First-principles data

formula & symmetry & theory & remark & result & experiment \\
\hline
Pt3Nb5 & Fmmm, No. 69 & DFT-r2SCAN & - & cell volume per atom 16.9 A^3/atom & - \\
XeCl2 & P42/mnm, No. 136 & r2SCAN+D3 & - & formation energy per atom -0.11 eV atom⁻¹ & - \\
USr3O6 & R3, No. 146 & DFT-r2SCAN & - & net magnetization 0.00 Bohr magnetons per atom & - \\
MgLaAs & P4/nmm, No. 129 & DFT-r2SCAN & - & calculated density 4.84 g cm⁻³; E_hull (compound itself excluded from the hull) 273 meV per atom; cohesive energy of the solid 3.79 eV atom⁻¹; density of states at the Fermi energy 0.33 per eV per atom & - \\
AuLaOTe & P4/nmm, No. 129 & DFT-r2SCAN & - & theoretical Kane energy at the minimum direct band gap 2.32 eV; theoretical absorption onset offset E_onset − E_g 0.14 eV & - \\
Ti3Ba4Si3O16 & Cmc21, No. 36 & DFT-r2SCAN & - & calculated density 4.36 g cm⁻³; E_hull (compound itself excluded from the hull) 25 meV per atom; cohesive energy of the solid 6.43 eV atom⁻¹ & - \\
arsenopyrite-type RuSbS & - & DFT-r2SCAN & without LO-TO splitting & highest Γ-point phonon frequency 409 cm^-1 & - \\
AlVO4 & C2/m & DFT-r2SCAN & - & cell volume per atom 15.7 A^3/atom & - \\
Ba4LiNaO2 & I422, No. 97 & r2SCAN+rVV10 & - & theoretical E_gap 0.00 eV & - \\
BiZn4K4P3 & Pmm2, No. 25 & DFT-r2SCAN & - & cell volume per atom 26.6 A^3/atom & - \\
In4As2Se3 & Imm2, No. 44 & DFT-r2SCAN & - & clamped-ion permittivity ε_∞ computed with the r2SCAN functional 8.47 & - \\
tetragonal SnO & - & vdW-DF-cx & - & formation energy per atom -1.36 eV atom⁻¹ & formation enthalpy -285.8 kJ/mol (298 K, Barin thermochemical tables) \\